formula; space group; method; remark; result; lab value
NiTm2BaO5; Immm; r²SCAN+U; -; mean atomic volume 13.2 Å^3/atom; volume 13.41 Å³/atom (diffraction)
In2Ag3La; Cmmm; DFT (r2SCAN); metallic, and in good metals electrons carry most of the heat; "electronic heat conductivity λe at room temperature by the Wiedemann–Franz–Lorenz law 35 W/(m K); bulk modulus divided by modulus of rigidity 2.24; longitudinal wave velocity 3.82 km/s; transverse speed of sound 2.02 km/s; average sound velocity 2.26 km/s; θ_Debye 238 K; minimum lattice thermal conductivity 0.55 W/(m K)"; -
Ru5MnZr6; Immm; DFT (r2SCAN); -; "ħω_p 4.60 eV; rms electron group velocity at EF 7.33 ×10⁵ m/s; resistivity–mean free path product (ρλ) 17.8 ×10⁻¹⁶ Ω m²; lowest Drude plasma frequency 4.53 eV; ωp,max 4.69 eV; figure of merit ρλ along the optimal transport axis 17.1 ×10⁻¹⁶ Ω m²"; -
VMg2CaF8; Cmmm; r²SCAN+U; -; "energy above the hull (EAH) 43 meV per atom; ρ_calc 3.24 g/cm3"; -
Mo3Pt2N; P4132; DFT (r2SCAN); -; "free-carrier plasma energy without interband screening 1.22 eV; total solar absorptance of an opaque surface 34 %; luminous transmittance of a 10 nm thick film 10 %; interband ε2 averaged over 800–2500 nm 72"; -
Sc3Se4; Cmmm; DFT (r2SCAN); -; K0 66 GPa; -
MgCeCl6; C2/m; hybrid DFT (HSE06); -; "calculated smallest direct band-gap energy Eg,dir 2.80 eV; calculated band gap with SOC 2.69 eV"; -
La2PtSi2; C2/m; DFT (r2SCAN); -; ρλ along the worst axis 61.1 ×10⁻¹⁶ Ω m²; -
GaAg3Ba3; C2/m; DFT (r2SCAN); -; "n(Ga 4p) per atom summed over filled states 2.9; gallium 4p band centre (filled states only, Fermi level at zero) -1.79 eV"; -
AlGa2Pt; Cmcm; DFT (r2SCAN); -; "mean Pt Bader volume 26.9 Å^3; mean Ga Bader volume 15.0 Å^3; mean Al Bader volume 8.7 Å^3"; -
InYbCsSe3; Cmcm; r²SCAN+rVV10; -; "μ0M 0.007 T; DOS spin polarization at EF -82 %"; -
CuMn2Sb3; P-4m2; DFT (r2SCAN); -; "n(Mn 3d) per atom summed over filled states 5.7; manganese 3d band centre (filled states only, Fermi level at zero) -3.04 eV; n(Cu 3d) per atom summed over filled states 9.8; copper 3d band centre (filled states only, Fermi level at zero) -3.09 eV; n(Sb 5s) per atom summed over filled states 1.8; antimony 5s band centre (filled states only, Fermi level at zero) -9.51 eV"; -
FeAgO3; R-3; r²SCAN+U; -; ρ_calc 6.23 g/cm3; -
β-BiF3; -; GW (G₀W₀@r²SCAN); -; calculated VBM–CBM gap 7.40 eV; -
GaSiAsS; P3m1; r²SCAN+rVV10; -; calculated smallest direct band-gap energy Eg,dir 1.72 eV; -
Mn2RaO3; Immm; r²SCAN+U; -; "mean Ra Bader volume 25.4 Å^3; mean Mn Bader volume 10.7 Å^3; mean O Bader volume 14.0 Å^3"; -
Bi4RhNi2; C2/m; DFT (r2SCAN); -; electronic density of states N(EF) with SO coupling 0.52 per eV per atom; -
Zn2Pt5Mg; I4/mmm; DFT (r2SCAN); -; "electronic density of states N(EF) with SO coupling 0.42 per eV per atom; cohesive energy per atom with spin-orbit coupling (SOC) 4.37 eV/atom"; -
RhFeI6; P-31m; r²SCAN+U+rVV10 shifted to the HSE06 gap; -; "ordinary refractive index at 589 nm 2.61; index of refraction for c-polarized light (589 nm) 2.78"; -
ScTl3F6; Fm-3m; DFT (r2SCAN); -; "Sc–F nearest-neighbor distance 2.01 Å; Tl–F nearest-neighbor distance 2.60 Å"; -
AlCu2PdSc4; R-3m; DFT (r2SCAN); -; "Sc-3d N(EF) per eV per Sc atom 0.89; Pd-4d N(EF) per eV per Pd atom 0.12; Cu-3d N(EF) per eV per Cu atom 0.12; Al-3p N(EF) per eV per Al atom 0.33"; -
ZnPt12Co3; P4/mmm; DFT (r2SCAN); -; mean atomic volume 14.6 Å^3/atom; -
Zn4ZrY; Pmmm; DFT (r2SCAN); -; "imaginary part of the interband dielectric function at 3 eV 8.6; imaginary part of the interband dielectric function at 5 eV 9.9"; -
ordered Sr4.5Ca0.5Si3; I4/m; DFT (r2SCAN); -; "avg. Bader charge (Sr) 1.27 e; avg. Bader charge (Ca) 1.29 e; avg. Bader charge (Si) -2.12 e"; -
C10H18; P2_1/c; r²SCAN+rVV10; -; CBM effective mass 2.30 m_e; -
PbPuCl6; R-3; r²SCAN+rVV10; -; "valence-band effective DOS at room temperature 2.3e+19 cm⁻³; energy separation to the next valence band of the same spin 0.47 eV; energy spacing ΔE between the α- and β-spin valence-band tops 0.49 eV"; -
Zn4Pt2Y; P4_2/mnm; DFT (r2SCAN); -; calculated VBM–CBM gap 0.00 eV; -
ordered Ta2.5Nb0.5Mn2; P4/mmm; DFT (r2SCAN); -; "C11 435 GPa; C12 134 GPa; C13 154 GPa; C33 369 GPa; C44 95.1 GPa; C66 79.6 GPa"; -
BiIn6Mg; C2/m; DFT (r2SCAN); -; "Bi quadrupolar coupling constant CQ (absolute value) 72.3 MHz; maximum bismuth nuclear quadrupole resonance (NQR) frequency 11.6 MHz"; -
La3YNi8; R3m; DFT (r2SCAN); -; "mean La Bader volume 19.5 Å^3; mean Y Bader volume 14.5 Å^3; mean Ni Bader volume 14.9 Å^3"; -
ZnTi2O10P2; Fdd2; r²SCAN with spin–orbit coupling; -; "energy separation of the spin-split valence bands 0.00 meV; conduction-band spin splitting 0.00 meV"; -
Sr8Bi4OF2; I4/mmm; r²SCAN+rVV10; -; "n(F 2p) per atom summed over filled states 5.8; occupied F 2p band center relative to the valence band maximum -7.19 eV"; -